Q: What does PBEsol+D3(BJ) give for Ba2ZnSn (Fm-3m)?
A: The longitudinal sound speed in the polycrystalline material is 3.149 km/s, the transverse acoustic velocity vT in polycrystalline form is 1.800 km/s and the Debye temperature from elastic constants is 186.0 K.

Q: What does DFT-r2SCAN give for Fe2Pd (Cmmm) (remark: doubtful: it relaxed to a cell whose proportions differ from the given one's by over 8%)?
A: The longitudinal sound speed in the polycrystalline material is 5.054 km/s, the transverse acoustic velocity vT in polycrystalline form is 2.229 km/s and the Debye temperature from elastic constants is 316.4 K.

Task: estimate the DFT-r2SCAN result for InAl2P2Sb (Imm2).
Answer: longitudinal sound speed in the polycrystalline material 5.555 km/s, transverse acoustic velocity vT in polycrystalline form 3.132 km/s and Debye temperature from elastic constants 356.3 K

Q: What does HSEsol give for LiCuGa2Se3S (P1)?
A: The longitudinal sound speed in the polycrystalline material is 4.480 km/s, the transverse acoustic velocity vT in polycrystalline form is 2.392 km/s and the Debye temperature from elastic constants is 288.0 K.

Q: What does MACE-MPA-0 (machine-learned potential) give for Ta2CrCo (Fm-3m)?
A: The longitudinal sound speed in the polycrystalline material is 5.217 km/s, the transverse acoustic velocity vT in polycrystalline form is 2.563 km/s and the Debye temperature from elastic constants is 350.9 K.

Q: What does DFT-PBEsol give for Ga3AlPBiAs2 (Pm)?
A: The longitudinal sound speed in the polycrystalline material is 4.552 km/s, the transverse acoustic velocity vT in polycrystalline form is 2.591 km/s and the Debye temperature from elastic constants is 297.2 K.

Task: estimate the DFT-PBEsol result for HgGaAlTeS2Se (P1).
Answer: longitudinal sound speed in the polycrystalline material 3.495 km/s, transverse acoustic velocity vT in polycrystalline form 1.955 km/s and Debye temperature from elastic constants 220.7 K

Q: What does DFT-r2SCAN give for Ag4Zn2Si2Se3S5 (P1)?
A: The longitudinal sound speed in the polycrystalline material is 4.289 km/s, the transverse acoustic velocity vT in polycrystalline form is 2.011 km/s and the Debye temperature from elastic constants is 240.3 K.

Q: What does SevenNet-l3i5 (machine-learned potential) give for MgAuIn (F-43m)?
A: The longitudinal sound speed in the polycrystalline material is 3.082 km/s, the transverse acoustic velocity vT in polycrystalline form is 1.242 km/s and the Debye temperature from elastic constants is 146.7 K.

Q: What does DFT-PBEsol give for La2NiZnSi2 (Pmm2) (remark: doubtful: it relaxed to a cell whose proportions differ from the given one's by over 8%)?
A: The longitudinal sound speed in the polycrystalline material is 4.844 km/s, the transverse acoustic velocity vT in polycrystalline form is 2.596 km/s and the Debye temperature from elastic constants is 313.8 K.

Task: estimate the DFT-HSE06 result for ordered Zn0.75Cd0.25S0.25Te0.75 (Cm).
Answer: longitudinal sound speed in the polycrystalline material 3.877 km/s, transverse acoustic velocity vT in polycrystalline form 2.065 km/s and Debye temperature from elastic constants 226.4 K

Q: What does SevenNet-l3i5 (machine-learned potential) give for NiIn2 (Fm-3m)?
A: The longitudinal sound speed in the polycrystalline material is 3.674 km/s, the transverse acoustic velocity vT in polycrystalline form is 1.678 km/s and the Debye temperature from elastic constants is 206.4 K.

Q: What does PET-OMAD-S (machine-learned potential) give for TaMoW2 (Fm-3m)?
A: The longitudinal sound speed in the polycrystalline material is 4.807 km/s, the transverse acoustic velocity vT in polycrystalline form is 2.383 km/s and the Debye temperature from elastic constants is 316.0 K.

Q: What does DFT-PBEsol give for Y3ScS4 (Pm-3m)?
A: The longitudinal sound speed in the polycrystalline material is 6.038 km/s, the transverse acoustic velocity vT in polycrystalline form is 3.242 km/s and the Debye temperature from elastic constants is 399.4 K.

Task: estimate the DFT-r2SCAN result for Nb9FeRu2 (C2/m).
Answer: longitudinal sound speed in the polycrystalline material 5.864 km/s, transverse acoustic velocity vT in polycrystalline form 2.959 km/s and Debye temperature from elastic constants 388.2 K

Task: estimate the DFT-PBEsol result for La4NiIr3 (Pm).
Answer: longitudinal sound speed in the polycrystalline material 2.695 km/s, transverse acoustic velocity vT in polycrystalline form 1.227 km/s and Debye temperature from elastic constants 135.4 K

Task: estimate the PET-OMAD-S (machine-learned potential) result for ScCuZnAl (F-43m).
Answer: longitudinal sound speed in the polycrystalline material 5.287 km/s, transverse acoustic velocity vT in polycrystalline form 2.814 km/s and Debye temperature from elastic constants 379.7 K

Q: What does MACE-MPA-0 (machine-learned potential) give for Mo6RhNi (Pm-3)?
A: The longitudinal sound speed in the polycrystalline material is 6.211 km/s, the transverse acoustic velocity vT in polycrystalline form is 2.902 km/s and the Debye temperature from elastic constants is 394.5 K.

Task: estimate the DFT-PBEsol result for Nb9Fe2Ru (C2/m).
Answer: longitudinal sound speed in the polycrystalline material 5.860 km/s, transverse acoustic velocity vT in polycrystalline form 2.921 km/s and Debye temperature from elastic constants 388.6 K

Q: What does DFT-PBEsol give for Pd8TeS (P-4)?
A: The longitudinal sound speed in the polycrystalline material is 4.554 km/s, the transverse acoustic velocity vT in polycrystalline form is 1.987 km/s and the Debye temperature from elastic constants is 267.8 K.

When SrF2 (Fm-3m) is measured, the longitudinal speed of sound is 5.248 km/s (fluorite, 295 K, Hill average of single-crystal constants, ultrasonic pulse), the transverse speed of sound is 2.857 km/s (fluorite, 298 K, Hill average of single-crystal constants, ultrasonic pulse) and the Debye temperature is 380 K (from elastic constants, ultrasonic elastic constants at low temperature).
Q: What does DFT-PBEsol give for cubic SrF2 (Fm-3m)?
A: The longitudinal sound speed in the polycrystalline material is 5.245 km/s, the transverse acoustic velocity vT in polycrystalline form is 2.815 km/s and the Debye temperature from elastic constants is 371.4 K.

Task: estimate the DFT-PBEsol result for YHfB4 (Immm).
Answer: longitudinal sound speed in the polycrystalline material 7.841 km/s, transverse acoustic velocity vT in polycrystalline form 5.105 km/s and Debye temperature from elastic constants 756.2 K

Q: What does PET-OMat-S (machine-learned potential) give for LiZrIrPb (F-43m)?
A: The longitudinal sound speed in the polycrystalline material is 4.141 km/s, the transverse acoustic velocity vT in polycrystalline form is 2.199 km/s and the Debye temperature from elastic constants is 280.1 K.

Q: What does DFT-PBEsol give for InAlBP3 (Pmn21)?
A: The longitudinal sound speed in the polycrystalline material is 6.616 km/s, the transverse acoustic velocity vT in polycrystalline form is 3.778 km/s and the Debye temperature from elastic constants is 473.3 K.